Calculated properties

BeNaP (P63/mmc, #194) | r2SCAN+rVV10 | density: 2.06 g/cm³ | energy above competing phases: -112 meV/atom | cohesive energy: 3.44 eV/atom
iron ditelluride (Pa-3, #205) | r²SCAN | net magnetic moment: 0.00 μB/atom
Fr2AgTaS4 (Fddd) | HSEsol | formation energy: -1.16 eV/atom
osmium diantimonide (Pnnm, #58) | rev-vdW-DF2 | volume: 21.8 Å³/atom; vs experiment: volume = 20.95 Å³/atom (diffraction)
TiCdLu2O6 (R3, #146) | r²SCAN | volume: 12.6 Å³/atom
CuLiS (F-43m, #216) | DD-r2SCANH with spin-orbit coupling | calculated band gap: 2.53 eV; vs experiment: CuLiS (phase not stated): optical gap = 2.0 eV (assuming indirect transition, sputtered film, optical transmission and reflection)
GaNiLi2O4 (P-1, #2), double counting: following, kelvin: 600 | PBEsol+DMFT at 600 K | magnetic ions' share of the states at the poorer edge of that gap: 46 %
PuMgCs2O6 (I4/mmm, #139) | r²SCAN | largest atomic moment: 0.88 μB | magnetisation: 0.00 T | size of the spin polarisation at Fermi level: 0.0 %
NbNaO2 (P63/mmc, #194) | r2SCAN+rVV10 | formation energy: -2.52 eV/atom
Pt2LaGe (P63/mmc, #194) | r2SCAN+rVV10 | net magnetic moment: 0.00 μB/atom
Be2NiTm (Cmcm, #63) | GGA-PBE | density: 7.22 g/cm³ | energy above competing phases: 88 meV/atom | states at Fermi level: 0.58 per eV per atom
LiH5TeO6 (P1, #1) | r2SCAN+rVV10 | calculated least direct gap: 3.97 eV
Ni6LaSi2 (Cmcm, #63) | r²SCAN | formation energy: -0.42 eV/atom
CsPb2Br4Cl (I4/mcm) | HSE | calculated least direct gap: 4.32 eV
RbCsO (C2/m, #12), gap: HSE06, wavelength: 589, thickness: 500 | r2SCAN with spin-orbit coupling, by independent particles and with the shift to HSE06's gap, at long wavelengths | long-wave refractive index by independent particles with spin-orbit coupling: 1.92 | long-wave birefringence by independent particles with spin-orbit coupling: 0.057
OsAsS (Fdd2) | r²SCAN | volume: 16.4 Å³/atom
BiLaOSe2 (P-3m1, #164) | HSE | calculated band gap: 1.82 eV
Pt4RhMg5 (P4/mmm, #123), NSP calculation | r²SCAN | bulk modulus: 134 GPa
GeI3 (R-3, #148) | r2SCAN+rVV10 | net magnetic moment: 0.00 μB/atom
NbSn2LuO6 (R3m, #160) | HSE | calculated least direct gap: 3.57 eV
GdMg3Tl4 (P4/mmm) | r²SCAN | net magnetic moment: 0.00 μB/atom
LuRb3Br6 (R3, #146) | r2SCAN0 | formation energy: -2.14 eV/atom
InTh (P4/mmm, #123) | r²SCAN | formation energy: -0.38 eV/atom
Be2LuCN (P3m1, #156) | G0W0 with spin-orbit coupling | calculated band gap: 1.47 eV